First-principles data

## La$_2$Al$_2$Ge (Cmcm)
PBEsol results
electronic density of states near the Fermi level (within about 0.2 eV): 0.746 states/eV per atom

## SrAgTeI (P4/nmm)
HSE06 results
V/N: 32 Å3/atom

## MgSiS$_3$ (C2/c)
r²SCAN results
average electron effective mass: 0.43 m0

## BaTiRuO$_6$ (P-31c)
PBEsol+DMFT results
highest long-lived on-site d-electron moment in the paramagnetic (PM) phase: 1.461 Bohr magnetons
maximum equal-time d-shell moment: 2.110 Bohr magnetons

## ZrB$_{12}$ (Fm-3m), (111) plane strained biaxially by -1.2%
HSE06 results
electronic density of states near the Fermi level (within about 0.4 eV): 0.085 states/eV per atom
total energy per atom referenced to zero strain: 4.711 meV per atom
mean in-plane stress σ$_∥$ (positive = tensile): -8.384 GPa

## Y2Ni5Si2 (P4/mmm)
HSE06 results
C$_{33}$: 178.0 GPa
C$_{44}$: 75.65 GPa
isotropic Poisson ratio (VRH): 0.324
polycrystalline longitudinal sound velocity: 5.468 km/s
S-wave velocity of the polycrystalline material: 2.791 km/s
Θ$_D$ (elastic): 381.6 K

## MgMnTeO6 (P312), at 8 GPa
r²SCAN results
remark: not the ground state
V/N: 10 Å3/atom

## MgSc$_2$SiS$_6$ (R-3)
DSH results
calculated band gap: 2.5 eV

## orthorhombic InVO$_4$, at 15 GPa
PBEsol results
V/N: 11 Å3/atom
experimental value: InVO4 (Cmcm) at ambient pressure: volume 13.53 Å³/atom (diffraction)

## Pt$_2$Pd$_3$ (I4/mmm)
EAM (force field) results
compression modulus: 253 GPa

## MnGe (Pm-3m), in the unit cell of MnSi
r²SCAN results
electronic density of states near the Fermi level (within about 0.2 eV): 0.802 states/eV per atom
average v$_F$: 3.308 10⁵ m/s
spin polarisation near the Fermi level: -75.55 %
Voigt–Reuss–Hill shear modulus: 84.15 GPa
VRH-averaged elastic modulus E: 233.6 GPa
C$_{11}$: 449.1 GPa

## Mg$_2$HgSSe$_2$ (Cmc2$_1$)
PBEsol results
compression modulus: 51 GPa